DFT results

MACE-MPA-0 (machine-learned potential) predicts that YAlO3 (Imma) (+2% biaxial strain in the (001) plane, other dimensions held) has an E_strain of 9.824 meV per atom and an average in-plane stress (tensile positive) of 7.237 GPa. r2SCAN gives orthorhombic Zn2La (Imma, #74) ((001) biaxial strain, ε = +0.8%) a maximum distance from La to its first-shell neighbors of 3.904 Å and a strain perpendicular to the (001) plane of -1.119 %. PBEsol gives monoclinic manganese thiochromite (C2/m, #12) (+2.4% [010] uniaxial strain) a cell volume per atom of 16.0 Å^3/atom. In experiments on unstrained MnCr2S4 (Fd-3m), the volume is 18.45 Å³/atom (diffraction). PBEsol predicts that rhombohedral PbGe4Se3Te2 (R3m, #160) ((0001) biaxial strain, ε = +2.4%) has an orientationally averaged effective hole mass (harmonic average) of 0.126 m_0, an E_strain of 7.865 meV per atom and an average in-plane stress (tensile positive) of 2.123 GPa. r2SCAN gives trigonal Sn2CuAu (P3m1, #156) a cell volume per atom of 20.7 Å^3/atom. r2SCAN predicts that TiMo2SnS8 (C2/m) has a cell volume per atom of 20.6 Å^3/atom. SevenNet-l3i5 (machine-learned potential) predicts that monoclinic CoK2I4 (P2_1/m, #11) ((001) biaxial strain, ε = +1.6%) has an E_strain of 0.726 meV per atom and an average in-plane stress (tensile positive) of 0.167 GPa. PBE gives orthorhombic ordered Mg0.25Zn0.75O (Pmm2, #25) (remark: doubtful) an orientationally averaged effective hole mass (harmonic average) of 0.604 m_0. PET-MAD-S 1.6 (machine-learned potential) predicts that orthorhombic ordered Hf0.25Zr0.75O2 (Amm2, #38) (-1.5% [001] uniaxial strain) has a cell volume per atom of 11.1 Å^3/atom. PBE predicts that ZrSi5N8 (R-3m) has a density ρ of 4.328 g cm⁻³, a mean nearest-neighbor separation of 1.853 Å, a lattice parameter along the a axis of 5.679 Å, a unit-cell parameter c of 14.16 Å and a mean bond length between the Zr site and its 6 nearest neighbours of 2.104 Å. PBEsol predicts that orthorhombic Cu2CsCl3 (Cmcm, #63) has a conduction-band effective mass of 0.40 m_0. PBEsol gives 8H-carborundum (P6_3mc, #186) a lattice parameter along the a axis of 3.081 Å, a unit-cell parameter c of 20.15 Å, a density ρ of 3.216 g cm⁻³ and a mean nearest-neighbor separation of 1.887 Å. In the lab, it shows a = 3.078, c = 20.108 Å (8H). In the lab, SiC (α (mainly 6H), P63mc) shows a density of 3216 kg/m³ (ceramic, hot-pressed, Al-based sintering aid). PBE+D3(BJ) gives trigonal Ga2In2SSe3 (P3m1, #156) (-2% [11-20] uniaxial strain) a cell volume per atom of 25.8 Å^3/atom. PBE+U predicts that orthorhombic VNb2KO7 (Pmc2_1, #26) has a computed k-mesh bandgap (can be wider than the actual bandgap, values under 0.1 eV given as 0) of 1.84 eV. PBEsol+SOC predicts that cubic SrCs3 (Pm-3m, #221) (fixed Rb3Sr cell) has an electronic DOS in a window of about ±0.2 eV centered on the Fermi energy of 1.337 states/eV per atom and a mean Fermi velocity ⟨vF⟩ of 2.935 10⁵ m/s. PBE gives triclinic In3AlSc2N6 (P1, #1) ((010) biaxial strain, ε = +1.5%) a maximum distance from In to its first-shell neighbors of 2.236 Å and a strain perpendicular to the (010) plane of -1.391 %. r2SCAN predicts that vacancy-ordered double perovskite cesium titanium(IV) chloride (remark: doubtful) has an orientationally averaged effective hole mass (harmonic average) of 2.100 m_0. PBE+D3(BJ) predicts that AuBiCl4 (C2/m) (remark: doubtful) has an orientationally averaged effective hole mass (harmonic average) of 1.775 m_0. rev-vdW-DF2 predicts that hexagonal VMoTe4 (P-6m2, #187) ((0001) biaxial strain, ε = -1.5%) has a strain perpendicular to the (0001) plane of 1.236 %. PBE predicts that cubic FePt (Pm-3m, #221) (fixed CoFe cell) has a mean nearest-neighbor separation of 2.461 Å and a mean bond length between the Pt site and its 8 nearest neighbours of 2.461 Å. PBEsol gives Mo2S3Te (Ima2) an electronic DOS in a window of about ±0.4 eV centered on the Fermi energy of 0.461 states/eV per atom. PBEsol predicts that Mo6PbS8 (R-3) (+3% biaxial strain in the (0001) plane) has a computed band gap Eg of 0.00 eV. GFN1-xTB (tight binding) predicts that Al3P2As (C222) has a total-energy difference E − E(ordered I-4m2) of -4.824 meV per atom. MACE-MPA-0 (machine-learned potential) gives monoclinic NiPd2PtSi4 (Pm, #6) ((001) biaxial strain, ε = -2%) an E_strain of 8.027 meV per atom and an average in-plane stress (tensile positive) of -4.649 GPa. SevenNet-l3i5 (machine-learned potential) predicts that SrAl2ZrO6 (I-42m) has an enthalpy of formation of -2.98 eV per atom. PET-OMat-S (machine-learned potential) predicts that trigonal lanthanum lutetium oxide (P3m1, #156) (+1.5% strain along [11-20], no Poisson relaxation) has a frequency of the lowest Γ-point optical mode (negative values denote imaginary frequencies) of 91.40 cm⁻¹. PBEsol gives K2MoCl6 (Fm-3m) a net spin moment of 0.22 μ_B/atom. PBE gives trigonal Cu3MgO4 (P3m1, #156) an electronic DOS in a window of about ±0.2 eV centered on the Fermi energy of 0.910 states/eV per atom. SevenNet-l3i5 (machine-learned potential) predicts that CoFeB2 (Amm2) has a cell volume per atom of 7.9 Å^3/atom. PET-OMat-S (machine-learned potential) gives tetragonal ZnPdMg2 (P4/mmm, #123) (-1% [110] uniaxial strain) a cell volume per atom of 16.9 Å^3/atom. WC predicts that Mg2InVO6 (Cc) (remark: doubtful) has a conduction-band effective mass of 4.43 m_0. r2SCANh gives monoclinic nickel diarsenide (C2/c, #15) (remark: doubtful: the k-points may have missed a band edge, or a crossing of bands) a computed band gap Eg of 1.03 eV. Measurements on NiAs2 (β, rammelsbergite, marcasite type, Pnnm) find a band gap of 0.05 eV (ceramic, approximate thermal gap from 400-500 K data, sintered sample, resistivity versus temperature).